Experimentally, AlPt (P213) has a = 4.855 Å (B20) and a density of 12.8 g/cm³ (X-ray). When FeSi-type AlPt is calculated with PBE, the cell parameter a is 4.916 Å, the crystal density is 12.41 g/cc and the mean nearest-neighbour distance is 2.622 Å. We ran PBEsol on HfZr2N3 (C2/m) (C2/m order with 44% unlike pairs) and found that its cell parameter a is 16.66 Å, its b-axis lattice constant is 3.203 Å, its c-axis lattice parameter is 5.556 Å, its crystal density is 9.573 g/cc, its mean nearest-neighbour distance is 2.247 Å and its lattice angle β of the conventional cell is 109.4 °. In experiments on InSb (F-43m), a = 6.479 Å (298 K) and the density is 5.78 g/cm³ (300 K). We ran PBE on zinc-blende InSb (F-43m) and found that its cell parameter a is 6.634 Å, its crystal density is 5.381 g/cc and its mean nearest-neighbour distance is 2.873 Å. Measurements on ZnGa2O4 (Fd-3m) find a = 8.335 Å (cubic spinel, powder, x-ray diffraction) and a density of 6.17 g/cm³ (spinel, single crystal). When spinel zinc gallate is calculated with PBEsol, the cell parameter a is 8.340 Å, the crystal density is 6.157 g/cc and the mean nearest-neighbour distance is 1.976 Å. When a 2D slab of cadmium iodide is calculated with PBEsol, the cell parameter a is 4.220 Å, the mean nearest-neighbour distance is 2.975 Å, the vertical height h between the lowest and highest atoms is 3.416 Å, the minimum distance from Cd to its nearest neighbors is 2.975 Å and the maximum first-shell Cd–neighbour separation r_max is 2.975 Å. Measurements on unstrained Nd2CuO4 (tetragonal, I4/mmm) find a = 3.944 Å and a density of 7.3 g/cm³. We ran LDA on Nd2CuO4 (I4/mmm) (-1.5% uniaxial strain along [001]) and found that its cell parameter a is 3.865 Å, its c-axis lattice parameter is 11.43 Å, its crystal density is 8.092 g/cc, its mean nearest-neighbour distance is 2.128 Å, its minimum distance from Cu to its nearest neighbors is 1.933 Å and its maximum first-shell Cu–neighbour separation r_max is 1.933 Å. When AlBe (P6̄m2, No. 187) (at a pressure of 8 GPa) is calculated with LDA, the cell parameter a is 2.619 Å, the c-axis lattice parameter is 3.854 Å, the crystal density is 2.612 g/cc, the mean nearest-neighbour distance is 2.449 Å, the minimum distance from Be to its nearest neighbors is 2.449 Å and the maximum first-shell Be–neighbour separation r_max is 2.619 Å. Measurements on Co3Nb3C (Fd-3m) find a = 11.633 Å (eta (filled Ti2Ni type)). We ran PBE on Co₃Nb₃C (Fd3̄m, No. 227) and found that its cell parameter a is 11.35 Å. We ran PBEsol on AlMnLa₂O₆ (P4/mmm, No. 123) and found that its cell parameter a is 3.819 Å, its c-axis lattice parameter is 7.578 Å, its crystal density is 6.848 g/cc, its mean nearest-neighbour distance is 2.050 Å, its minimum distance from Al to its nearest neighbors is 1.859 Å and its maximum first-shell Al–neighbour separation r_max is 1.909 Å. When La2ScAlO6 (P4/mmm) (at 3 GPa) is calculated with PBEsol, the cell parameter a is 3.907 Å, the c-axis lattice parameter is 7.688 Å, the crystal density is 6.308 g/cc, the mean nearest-neighbour distance is 2.059 Å, the minimum distance from La to its nearest neighbors is 2.699 Å and the maximum first-shell La–neighbour separation r_max is 2.782 Å. We ran PBEsol on Hf3TiO8 (C222) and found that its cell parameter a is 5.541 Å, its b-axis lattice constant is 10.28 Å, its c-axis lattice parameter is 5.547 Å, its crystal density is 7.480 g/cc and its mean nearest-neighbour distance is 1.999 Å. We ran PBE+D3(BJ) on SnPbAs₂ (R3m, No. 160) and found that its cell parameter a is 4.178 Å, its c-axis lattice parameter is 26.80 Å, its crystal density is 5.852 g/cc and its mean nearest-neighbour distance is 2.668 Å. We ran PBE on CoBaSi (P2₁/c, No. 14) and found that its cell parameter a is 12.35 Å, its b-axis lattice constant is 6.631 Å, its c-axis lattice parameter is 7.465 Å and its lattice angle β of the conventional cell is 99.40 °. When RuNi2Si6 (P-3m1) is calculated with PBE, the cell parameter a is 3.883 Å, the c-axis lattice parameter is 9.637 Å, the crystal density is 5.106 g/cc and the mean nearest-neighbour distance is 2.370 Å. When ZnCdSSe (Pmm2, No. 25) (+1.6% strain applied along the [001] axis) is calculated with PBE, the cell parameter a is 4.050 Å, the b-axis lattice constant is 4.097 Å, the c-axis lattice parameter is 5.979 Å, the crystal density is 4.834 g/cc, the mean nearest-neighbour distance is 2.465 Å and the minimum distance from Se to its nearest neighbors is 2.489 Å. We ran LDA on NiCo5Pd2 (P3m1) (-3% biaxial strain in the (0001) plane) and found that its cell parameter a is 2.458 Å, its c-axis lattice parameter is 16.53 Å, its crystal density is 10.87 g/cc, its mean nearest-neighbour distance is 2.409 Å, its minimum distance from Co to its nearest neighbors is 2.382 Å and its maximum first-shell Co–neighbour separation r_max is 2.606 Å.